In the lab, MnPd2Sn (Fm-3m) shows a volume of 16.25 Å³/atom (diffraction).
Q: What does PET-OMATPES (a learned potential that was trained on r2SCAN), at its own relaxed structure and not DFT's give for MnPd2Sn (Fm-3m, #225)?
A: The volume is 16 Å³/atom.